Calculated properties

We ran LDA+SOC on Al7Ru2Nb3 (Fmmm, orthorhombic) and found that its density of states within about 0.4 eV of the Fermi energy is 0.707 states/eV per atom.
When AlIn2P2As (P3m1, trigonal) is calculated with GFN1-xTB (tight binding), the lowest zone-centre optic mode frequency (negative when imaginary) is 30.72 1/cm.
We ran PBEsol on Cu3S2Se (P-6m2, hexagonal) (under uniaxial strain of -2.4% in the [0001] direction) and found that its volume is 17 A^3/atom.
When unstrained Ta2O5 (Pmmm) is measured, the volume is 12.73 Å³/atom (diffraction). When B-tantala (+2.4% (001) biaxial strain) is calculated with PBEsol, the volume is 12 A^3/atom.
When RuTaO4 (Cmmm) (at 15 GPa) is calculated with SevenNet-0 (machine-learned potential), the volume is 11 A^3/atom.
We ran MS2 on V2Nb3CN4 (Amm2, orthorhombic) and found that its density of states within about 0.2 eV of the Fermi energy is 0.422 states/eV per atom.
We ran PBE+D3(BJ) on ordered W0.25Mo0.75Te2 (Pm, monoclinic) (+2% [010] uniaxial strain, lateral dimensions fixed) and found that its density of states within about 0.4 eV of the Fermi energy is 0.347 states/eV per atom, its elastic strain energy is 3.746 meV/atom and its uniaxial stress (tension positive) is 2.547 GPa.
When Mo2WTaSe8 (Cm, monoclinic) (under uniaxial strain of +1.5% in the [010] direction) is calculated with LDA (remark: doubtful), the density of states within about 0.4 eV of the Fermi energy is 0.266 states/eV per atom.
When Al2B3P5 (R3m) is calculated with r²SCAN, the volumetric mass density is 2.675 g/cm³, the mean NN distance is 2.061 Å, the unit-cell edge length a is 3.453 Å, the lattice parameter c is 43.53 Å and the mean radius of the first coordination shell around the phosphorus site is 2.124 Å.
When MgIr6Ga6 (P6/mmm) is calculated with MACE-MPA-0 (machine-learned potential), the volume is 16 A^3/atom.
When ZnSnPAs (I212121) (-0.75% uniaxial strain along [001]) is calculated with PBEsol, the volume is 24 A^3/atom.
When an ultrathin sheet of WRe3S4Se4 is calculated with PBE (remark: doubtful: it includes the strain energy of another functional's geometry), the formation energy from the elements is -0.3 eV/atom.
When V2Ba3O7 (I4/mmm, tetragonal) is calculated with PBE, the magnetic moment per atom is 0.2 μB per atom.
When AlRu2Mo (Fm-3m, cubic) is calculated with r²SCAN, the stiffness matrix element C44 is 118.9 GPa, the ν (Hill average) is 0.342, the longitudinal wave speed cL in a polycrystal is 6.321 km/s, the vt (polycrystal) is 3.097 km/s and the Debye temperature from elastic wave velocities is 428.4 K.
We ran PBE on Pt2YKP2 (Pmm2, orthorhombic) and found that its density of states within about 0.2 eV of the Fermi energy is 0.392 states/eV per atom.
When MnZnTe2 (Pnnm) is calculated with LDA, the spin polarisation near the Fermi level is -55.84 % and the largest single-site spin moment (m_max) is 2.752 μ_B.